Calculations on ZnPd3O6 (Cmmm) with r2SCAN50 yield a theoretical largest energy gap near the Fermi level of 3.963 eV and a theoretical E_gap (HOMO-LUMO) of 3.963 eV.
Calculations on Si substituting for O (site 5 of 5) in Y2GeO5 (C2/c) (1 in 20) with DD-r2SCANH (remark: doubtful) yield a theoretical largest energy gap near the Fermi level of 3.080 eV.
Calculations on lead replacing germanium (6-fold site) in Al6Ge5 (R-3c) (substituted fraction x = 1/20) with PBEsol+D3(BJ) yield a theoretical largest energy gap near the Fermi level of 0.241 eV and a theoretical E_gap (HOMO-LUMO) of 0.241 eV.
With HSE06+D3(BJ), we obtain for RhTe6Cl3 (R-3c) a theoretical largest energy gap near the Fermi level of 1.692 eV and a theoretical E_gap (HOMO-LUMO) of 1.692 eV.
Experiment gives GaP (P63mc) a band gap of 2.19 eV (nanostructure, film, 10 K, photoluminescence excitation). Calculations on scandium replacing gallium in hexagonal GaP (substituted fraction x = 1/18) with r2SCAN yield a theoretical largest energy gap near the Fermi level of 1.751 eV and a theoretical E_gap (HOMO-LUMO) of 1.751 eV.
Calculations on a neutral tellurium vacancy (next to 2 Pb and 4 Sn) in Sn3Pb4Te7 (P-1) (28-site supercell) with TPSSh (remark: doubtful) yield a theoretical largest energy gap near the Fermi level of 0.280 eV and a theoretical E_gap (HOMO-LUMO) of 0.280 eV.
With HSE06, we obtain for Cd4KP3 (R-3m) a theoretical largest energy gap near the Fermi level of 0.661 eV and a theoretical E_gap (HOMO-LUMO) of 0.661 eV.
Calculations on aluminum replacing silicon (next to 2 Ge and 2 Si) in ordered Ge0.375Si0.625 (P-4m2) (substituted fraction x = 1/20) with HSE06 yield a theoretical largest energy gap near the Fermi level of 0.814 eV and a theoretical E_gap (HOMO-LUMO) of 0.000 eV.
With rev-vdW-DF2, we obtain for zirconium replacing tantalum (site 2 of 2) in Ta3N5 (Cmcm) (substituted fraction x = 1/18) a theoretical largest energy gap near the Fermi level of 1.394 eV and a theoretical E_gap (HOMO-LUMO) of 0.000 eV.
Experiment gives Cd0.5Zn0.5S0.5Se0.5 (wurtzite, P63mc) a band gap of 2.43 eV (film, 300 K, optical transmission). Calculations on ZnCdSSe (P3m1) with PBEsol0 yield a theoretical largest energy gap near the Fermi level of 2.300 eV and a theoretical E_gap (HOMO-LUMO) of 2.300 eV.
Calculations on BaCu3O4 (Cmmm) with HSEsol (remark: doubtful: the moment doesn't fit the electron count, so bands are partly filled on this k-mesh) yield a theoretical largest energy gap near the Fermi level of 0.521 eV, a theoretical E_gap (HOMO-LUMO) of 0.000 eV and a largest single-site spin moment (m_max) of 0.594 μ_B.
With HSE06+D3(BJ), we obtain for Sb2Se2Te (R-3m) a theoretical largest energy gap near the Fermi level of 0.720 eV and a theoretical E_gap (HOMO-LUMO) of 0.720 eV.
When undoped Li2CO3 (C2/c) is measured, the optical gap is 7.5 eV (roughly, between 7.1 and 7.6 eV by the onset's assumed shape, at 295 K, by reflection electron energy loss spectroscopy). With HSE06, we obtain for the neutral oxygen self-interstitial in high-pressure hexagonal Li2CO3 (36-site supercell) a theoretical largest energy gap near the Fermi level of 6.059 eV and a theoretical E_gap (HOMO-LUMO) of 6.059 eV.
Calculations on iron replacing titanium in beta-TiBa2O4 (substituted fraction x = 1/4) with DD-PBE0 yield a theoretical largest energy gap near the Fermi level of 3.478 eV, a theoretical E_gap (HOMO-LUMO) of 3.478 eV, a total magnetic moment per cell of 4 μ_B and a largest single-site spin moment (m_max) of 3.112 μ_B.
With HSE06, we obtain for the neutral hydrogen interstitial in ZnCd6MgSe8 (I-4m2) (32-site supercell) a theoretical largest energy gap near the Fermi level of 1.508 eV and a theoretical E_gap (HOMO-LUMO) of 0.000 eV.
Calculations on WHfO5 (Cc) with B3PW91 yield a theoretical largest energy gap near the Fermi level of 3.865 eV and a theoretical E_gap (HOMO-LUMO) of 3.865 eV.
Calculations on nitrogen replacing oxygen (3-fold site) in TiIn2ZnO6 (R3) (substituted fraction x = 1/24) with PBEsol yield a theoretical largest energy gap near the Fermi level of 1.641 eV and a theoretical E_gap (HOMO-LUMO) of 0.414 eV.
With PBEsol, we obtain for S substituting for O in ScOF (Pnma) (1 in 16) a theoretical largest energy gap near the Fermi level of 3.980 eV and a theoretical E_gap (HOMO-LUMO) of 3.980 eV.
Calculations on ZnBF5 (C2/c) with revPBE0 yield a theoretical largest energy gap near the Fermi level of 8.690 eV and a theoretical E_gap (HOMO-LUMO) of 8.690 eV.
Calculations on As substituting for S in RaS2 (C2/c) (1 in 16) with GAM (remark: doubtful) yield a theoretical largest energy gap near the Fermi level of 1.007 eV.
Calculations on Ga4Ag8Mg4OF27 (Pm) with PBE0 (remark: doubtful) yield a theoretical largest energy gap near the Fermi level of 2.169 eV.
With LC-ωPBE, we obtain for a neutral H interstitial in FeSO4 (Pnma) (48-atom cell) (remark: doubtful) a theoretical largest energy gap near the Fermi level of 5.555 eV.
With HSE06, we obtain for SrCs2F4 (I4/mmm) a theoretical largest energy gap near the Fermi level of 7.604 eV and a theoretical E_gap (HOMO-LUMO) of 7.604 eV.
With AM05, we obtain for a neutral magnesium vacancy in SnPb2MgTe4 (P2/m) (32-site supercell) a theoretical largest energy gap near the Fermi level of 0.340 eV and a theoretical E_gap (HOMO-LUMO) of 0.000 eV.
Calculations on MoK2O3S (C2/m) with HISS yield a theoretical largest energy gap near the Fermi level of 4.631 eV and a theoretical E_gap (HOMO-LUMO) of 4.631 eV.
Calculations on nickel replacing silicon (site 3 of 3) in HP2-SiS2 (substituted fraction x = 1/12) with GW (G0W0 from r2SCAN) yield a theoretical largest energy gap near the Fermi level of 1.872 eV and a theoretical E_gap (HOMO-LUMO) of 1.872 eV.
Calculations on calcium replacing strontium in SrP4 (P-1) (substituted fraction x = 1/6) with r2SCAN0 yield a theoretical largest energy gap near the Fermi level of 1.707 eV and a theoretical E_gap (HOMO-LUMO) of 1.707 eV.
As measured, InSe (P63/mmc) has a band gap of 1.34 eV (as the energy of the lowest free exciton, at 17 K, by optical absorption, on a single crystal). With BEEF-vdW, we obtain for beta-InSe (P63/mmc) a theoretical largest energy gap near the Fermi level of 0.529 eV and a theoretical E_gap (HOMO-LUMO) of 0.529 eV.
Calculations on a neutral Pd vacancy in Ba2PdSe (R-3m) (28-atom cell) with HSE06 (remark: doubtful: the moment doesn't fit the electron count, so bands are partly filled on this k-mesh) yield a theoretical largest energy gap near the Fermi level of 0.481 eV, a theoretical E_gap (HOMO-LUMO) of 0.000 eV, a total magnetic moment per cell of 1 μ_B and a largest single-site spin moment (m_max) of 0.013 μ_B.
Calculations on manganese replacing cobalt in CoRb2Se2 (Ibam) (substituted fraction x = 1/6) with HSE06 (remark: not the ground state) yield a theoretical largest energy gap near the Fermi level of 2.614 eV, a theoretical E_gap (HOMO-LUMO) of 2.614 eV, a total magnetic moment per cell of 20 μ_B and a largest single-site spin moment (m_max) of 4.520 μ_B.
Calculations on the neutral ruthenium self-interstitial in RuK4N6O12 (R-3) (46-site supercell) with r2SCAN yield a theoretical largest energy gap near the Fermi level of 1.290 eV and a theoretical E_gap (HOMO-LUMO) of 1.290 eV.
When undoped As2S3 (monoclinic alpha (orpiment), P21/c) is measured, the band gap is 2.7 eV (optical absorption). With GW (G0W0 from r2SCAN), we obtain for Si substituting for As (site 1 of 4) in anorpiment (As2S3) (P-1) (1 in 16) a theoretical largest energy gap near the Fermi level of 1.713 eV and a theoretical E_gap (HOMO-LUMO) of 1.713 eV.